First-principles data

PtSi (P2_13) by PBE => enthalpy of formation -0.47 eV/atom; vs lab value: PtSi (Pnma): formation enthalpy -120 kJ/mol (298.15 K)
ScPd4AuZn2 (R-3m) by r²SCAN (remark: doubtful: it includes the strain energy of another functional's geometry) => enthalpy of formation -0.60 eV/atom
AlGaSe2Te (R3m) by PBE+D3(BJ) => enthalpy of formation -0.49 eV/atom
ordered CdS0.5Se0.5 (R3m), ordered, space group R3m, 12% unlike pairs by SevenNet-l3i5 (machine-learned potential) => enthalpy of formation -0.63 eV/atom
In2BAsSb2 (P3m1) by PET-OMat-S (machine-learned potential) => enthalpy of formation 0.20 eV/atom
PtCoGeSi (P21/m) by r²SCAN => enthalpy of formation -0.46 eV/atom
HfWTi2O8 (Pm) by r²SCAN+rVV10 (remark: doubtful: it includes the strain energy of another functional's geometry) => enthalpy of formation -3.13 eV/atom
Ge2InGaS5 (P3m1) by PBE (remark: doubtful: it includes the strain energy of another functional's geometry) => enthalpy of formation -0.36 eV/atom
CoCu (Cmmm) by LDA (remark: doubtful: it includes the strain energy of another functional's geometry) => enthalpy of formation 0.26 eV/atom
Ge3N4 (I-43d) by PBE => enthalpy of formation 0.03 eV/atom; vs lab value: Ge3N4 (phase not stated): formation enthalpy -65.3 kJ/mol, or -0.0967 eV/atom (298 K)
Nb2ZrCN2 (I4/mmm) by PET-OMat-S (machine-learned potential) => enthalpy of formation -1.00 eV/atom
Cr5Ag7O12 (C2) by PBE+U => enthalpy of formation -1.23 eV/atom
In2AsSb (P-4m2) by PBE+D4 => enthalpy of formation -0.10 eV/atom
SrFe4Sb12 (Im-3) by PBE => enthalpy of formation -0.17 eV/atom
Sn2SSe (Cm) by PET-MAD-S 1.6 (machine-learned potential) (remark: doubtful: it relaxed to a cell whose proportions differ from the given one's by over 8%) => enthalpy of formation -0.48 eV/atom
LaAuSn (P6_3mc) by SevenNet-l3i5 (machine-learned potential) => enthalpy of formation -0.88 eV/atom